Simulation summary

Compound & Space group & System & measured & Functional & Remark & Result \\
\hline
aluminum(111) slab & #229 & outermost layer a half-occupied layer of Al, subsurface Al & Al (fcc, Fm-3m): work function = 4.25 eV ((111) face) & r²SCAN & - & electron work function 4.18 eV \\
CuAu-type InGaAs$_{2}$ & - & Si$_{Ga}$-V$_{As}$ pair, ordered alloy phase & - & r²SCAN & - & pairing energy for Si$_{Ga}^{1+}$ + V$_{As}^{1+}$ ⇌ (Si$_{Ga}$–V$_{As}$)$^{2+}$ (positive = bound) -0.61 eV \\
KNaS & Pnma & Sr on K's site, in the growth that favours it most & - & r2SCAN with HSE06 band edges & further charges may be stable & midgap formation energy -0.42 eV \\
La2MgIrO6 & P21/c & (11-3) surface, ending in O over 3 O, from the bulk band edges & - & HSE06 & - & ionization potential 5.15 eV \\
GaAlSe$_{3}$ & #36 & - & - & r2SCAN+rVV10 & - & layer thickness d (between outermost atomic centres) 7.16 Å; bulk interlayer spacing 9.77 Å; shortest interlayer contact distance d$_{min}$ 3.92 Å \\
Na$_{3}$OCl & #221 & Cl$_{i}$ center & - & r2SCAN with HSE06 band edges & - & (1+/1−) charge transition level above the VBM 0.86 eV; (1+/1−) charge transition level below the CBM 2.72 eV \\
LaIn$_{0.625}$Sc$_{0.375}$O$_{3}$ & #62 & chemically disordered alloy & - & r²SCAN & - & cell volume per atom 13.8 A^3/atom \\
gamma-orthorhombic boron & - & Li$_{i}$ center, at the allowed chemical potentials that minimize its formation energy & - & r2SCAN with HSE06 band edges & - & midgap formation energy 1.85 eV \\
orthorhombic yttrium orthoaluminate & - & V$_{Y}$ center & - & r2SCAN with HSE06 band edges & - & emission FWHM at 300 K for electron capture in charge state -2 0.73 eV \\
Ge4Se3S & P-1 & - & - & r2SCAN+rVV10 & - & cell volume per atom 23.0 A^3/atom \\
SiAs4Se8 & F-43m & Sn on As's site, in the growth that favours it most & - & r2SCAN+rVV10 with HSE06 band edges & - & midgap formation energy 0.37 eV \\
La$_{9}$AlSn$_{2}$(101) slab & #123 & outermost layer a half-occupied layer of La, subsurface LaSn, 2 La and LaAl & - & r²SCAN & - & surface formation energy 0.89 J m-2 \\